First-principles data

Compound, Space group, System, Theory, Remark, Result, measured
HgAl2SiAs4, "I-42m, no. 121", -, r2SCAN+rVV10, -, magnetization M 0.00 Bohr magnetons per atom, -
Fe2SiB2, "Cmmm, no. 65", -, DFT (r2SCAN), -, mean atomic volume 8.5 A^3/atom, -
silver thioarsenate (Ag3AsS4), "Pmn21, no. 31", -, DFT (r2SCAN), -, ΔHf -0.15 eV atom⁻¹, -
CuInTiS3, "Cmcm, no. 63", -, hybrid DFT (HSE06), -, computed energy gap 0.37 eV, -
(010)-oriented AlTaMoO6 surface, "P21/c, no. 14", -, r2SCAN+rVV10, -, ionisation energy 6.31 eV, -
Sc4Pt3Sn, "P4/mmm, no. 123", -, DFT (r2SCAN), -, rigidity modulus 38 GPa; Young modulus 103 GPa, -
GaAlS3, "Cc, no. 9", -, r2SCAN+rVV10, -, theoretical density 2.99 g/cm^3; energy relative to competing phases 15 meV/atom; cohesive energy (E_coh) 4.23 eV atom⁻¹, -
Al19O24, "R-3, no. 148", -, r2SCAN+rVV10, -, magnetization M 0.00 Bohr magnetons per atom, -
BeGa2O4, "Pnma, no. 62", -, HISS, -, "band gap calculated with HISS 6.60 eV; computed smallest vertical gap relative to the band gap Eg, both from HISS 0.00 eV", -
Li2TiN2, "I41/acd, no. 142", neutral N vacancy, DFT (r2SCAN), -, total magnetic moment difference (cell with one vacancy minus perfect cell) 1 μB, -
ZnWO4, P2/c, neutral O vacancy, DFT (r2SCAN), -, total magnetic moment difference (cell with one vacancy minus perfect cell) 0.00 μB, -
vanadium pentoxide (V2O5), "P1, no. 1", spin-unpolarized, r2SCAN+U, -, mean atomic volume 11.8 A^3/atom, V2O5 (Pmmn): volume 12.91 Å³/atom (diffraction)
Ca2La3Ge3, P63/mcm, (0001) surface, DFT (PBEsol), -, electron work function 2.52 eV, -
Bi2Si4O11, P42/m, -, hybrid DFT (HSE06), -, computed minimum vertical gap between the valence and conduction bands 5.77 eV, -
(001)-oriented CsPd3PtTe2 surface, "Amm2, no. 38", -, RPBE, -, DFT (RPBE) adsorption energy for H* 0.14 eV, -
La6SnTe7, "R3, no. 146", -, r2SCAN+rVV10, -, mean atomic volume 32.3 A^3/atom, -
Pd16S7, I-43m, -, DFT (PBEsol), -, rigidity modulus 43 GPa; Young modulus 117 GPa, -
Y2CuAu3, Cm, -, DFT (r2SCAN), -, magnetization M 0.00 Bohr magnetons per atom, -
Ba24Zr3TcO31Cl, "P4mm, no. 99", -, DFT (r2SCAN), -, mean atomic volume 20.9 A^3/atom, -
SrNd2Os3Si9, Cm, -, DFT (r2SCAN), -, mean atomic volume 18.1 A^3/atom, -
(001)-oriented Zr8Ge8Sb2AsTe5 surface, "P1, no. 1", -, RPBE, -, DFT (RPBE) adsorption energy for H* 0.12 eV; *OH adsorption energy ΔE from RPBE 0.19 eV; RPBE-calculated ΔE_ads(H) − ΔE_ads(OH) -0.07 eV, -
K2CuNbOTe3, "P21/c, no. 14", Sb substitutional on Te, "the study of a defect (r2SCAN, against HSE06's band edges, with one trapped carrier's self-interaction removed)", -, dopant formation energy ΔEf at EF = E_VBM + Eg/2 1.30 eV, -
CdSe3I2, P-1, (1-22) surface, DFT (r2SCAN), perhaps lowered by a distortion, E_surf 0.09 J/m^2, -
europium(II) metaborate (EuB2O4), "R-3, no. 148", -, DFT (r2SCAN), -, theoretical density 4.58 g/cm^3; energy relative to competing phases 34 meV/atom; cohesive energy (E_coh) 6.55 eV atom⁻¹, EuB2O4 (Pbcn): density 4.61 g/cm³